Calculated properties

Ruddlesden–Popper Sr3V2O7 in I4/mmm / r2SCAN+U (remark: not an altermagnet) / transport spin polarization for the optimal current direction 0.00 % / largest altermagnetic splitting between spin-up and spin-down bands 0.00 eV / average AM spin splitting 0.000 eV
V₂Mg₂O₇ in C2/m / DFT (r2SCAN) / volume per atom 12.0 A^3/atom; vs experiment: V2Mg2O7 (P-1): volume 12.13 Å³/atom (diffraction)
Ti₆Co₃Li₃O₁₆ in P2₁ / DFT (r2SCAN) / largest atom-resolved magnetic moment 2.37 μB / saturation magnetisation μ_0M_s 0.00 T / energy by which FM order is favored over the best competing order -2 meV per magnetic atom
BeZn₄S₅ in I-4 / derived from DFT (r2SCAN) / band gap of the r2SCAN starting point for G0W0 3.29 eV
Ga₂GeO₅ in Pnnm / hybrid DFT (HSE06) / theoretical smallest direct gap 4.51 eV
ZrCaGeO₅ in P-1 / DFT (r2SCAN) / formation energy from the elements -2.98 eV per atom
Sr2NdRuO6 in Pc / hybrid DFT (HSE06) (remark: 4f levels left out) / theoretical band gap 2.86 eV
alpha′-CoFe, (110) facet / DFT (r2SCAN) / surface energy σ 2.67 J/m^2
Pt₂Fe₃ in I4/mmm, (103) facet / DFT (r2SCAN) / surface energy σ 2.10 J/m^2
Pt₂NiTa in I4/mmm / DFT (r2SCAN) / net magnetic moment μ 0.00 μ_B/atom
wolframite-type NbScO₄ in P2/c / G0W0 with the Bethe-Salpeter equation (from r2SCAN) / theoretical Eg^opt (G0W0+BSE) 4.68 eV / lowest direct excitonic transition energy from G₀W₀ and the Bethe–Salpeter equation 4.72 eV / theoretical binding energy of the exciton associated with the optical gap 0.80 eV; vs experiment: band gap 4.8 eV (monoclinic wolframite-type, powder, UV-vis diffuse reflectance)
α-Bi / DFT (r2SCAN) / theoretical band gap 0.00 eV; vs experiment: smallest direct gap 0.01 eV (0 K, L-point gap of a semimetal, indirect band overlap)
LiPbCl3 in Cmcm / DFT (r2SCAN) / shear modulus G 17 GPa / Young's modulus (Y) 43 GPa
InYS₃ in Pnma / r2SCANh / volume per atom 22.0 A^3/atom
ZnEuGe in P6₃/mmc / DFT (r2SCAN) / density 7.06 g/cc / energy above the lowest-energy combination of other phases -66 meV per atom / atomization energy per atom 3.18 eV per atom / density of states at the Fermi level 0.52 per eV per atom
Cu₂Ba₂O₃ in C2/m / hybrid DFT (HSE06) / theoretical band gap 3.53 eV